First-principles data

With PBE+D3, we obtain for HgCdSbF (P-6m2) a mean density of states in a window of roughly ±0.2 eV centred on EF of 0.196 states/eV per atom and a mean Fermi velocity ⟨vF⟩ of 5.979 10⁵ m/s. With HSEsol, we obtain for rock-salt RbCl (Fm-3m) a calculated Eg of 6.0 eV. Experiment gives it a band gap of 8.3 eV. With PBEsol, we obtain for BiAuTe2O8 (P2) (under 4 GPa) an a of 5.243 Å, a b of 5.920 Å, a cell length c of 5.211 Å, a mass density of 8.123 g/cm3, a ⟨dNN⟩ of 1.993 Å and a minimum distance from Au to its nearest neighbors of 2.221 Å. With PBE, we obtain for Al2PtRh (P4/mmm) a mean density of states in a window of roughly ±0.2 eV centred on EF of 0.412 states/eV per atom, a mean Fermi velocity ⟨vF⟩ of 5.795 10⁵ m/s, an elastic stiffness constant C11 of 200.6 GPa, an elastic stiffness constant C12 of 214.6 GPa, an elastic stiffness constant C13 of 147.4 GPa and an elastic stiffness constant C33 of 301.1 GPa. Calculations on ordered Ge0.5Si0.5O2 (Cmmm) (+0.8% [100] uniaxial strain) with PBEsol yield a static k value of 12. With PBE, we obtain for HfSiO4 (I41/amd) ([100], [001] shear strain component = +3.38%) an E(ε) − E(0) of 4.155 meV per atom and a shear stress component of 3.546 GPa. Calculations on CuCo2 (I4/mcm) with MACE-MPA-0 (machine-learned potential) yield a lowest optical phonon frequency at Γ (imaginary shown as negative) of -32.68 cm-1. With PBE, we obtain for AlSc5N6 (C2/m) an a of 9.945 Å, a b of 4.481 Å, a cell length c of 6.293 Å, a mass density of 4.190 g/cm3, a ⟨dNN⟩ of 2.189 Å and an angle between the a and c axes of the conventional cell of 108.4 degrees. With PBEsol, we obtain for GaCu2ScO4 (P-3m1) a G_VRH of 50.15 GPa, an E_Hill of 135.7 GPa, an elastic stiffness constant C11 of 215.7 GPa, an elastic stiffness constant C12 of 80.72 GPa and an elastic stiffness constant C13 of 109.0 GPa. With r²SCAN, we obtain for NbTa2HfO8 (Imm2) ((100)-plane biaxial strain: +1.6%) an a of 6.742 Å, a b of 7.050 Å, a cell length c of 6.186 Å, a mass density of 8.599 g/cm3, a ⟨dNN⟩ of 2.028 Å and a minimum distance from Nb to its nearest neighbors of 2.018 Å. Calculations on Sn2CuAuNi4 (R-3m) with LDA (remark: doubtful: it includes the strain energy of another functional's geometry) yield a ΔHf of -0.1 eV atom⁻¹. Calculations on Zr2PbBaO6 (P4/mmm) with PBE yield a mass density of 6.942 g/cm3, a ⟨dNN⟩ of 2.274 Å, an a of 4.209 Å, a cell length c of 8.412 Å and an average of the 12 shortest interatomic distances from the Ba site of 2.978 Å. With PBEsol, we obtain for Bi2Mg2Ca (P-3m1) (-0.5% [1-100] uniaxial strain) a lowest optical phonon frequency at Γ (imaginary shown as negative) of 55.78 cm-1. Calculations on SiGeN2O (P21) ((100)-plane biaxial strain: -1%) with PBE yield an electron effective mass m* of 0.43 m₀. Calculations on zinc-blende CdS (F-43m) ((111)-plane biaxial strain: +1.5%) with Stillinger-Weber (force field) yield an atomic volume of 25 Å³/atom. When unstrained CdS (F-43m) is measured, the volume is 24.81 Å³/atom (diffraction). Calculations on Sn2AlAgK4 (C2/m) with PET-OMAD-S (machine-learned potential) yield a lowest optical phonon frequency at Γ (imaginary shown as negative) of 29.90 cm-1.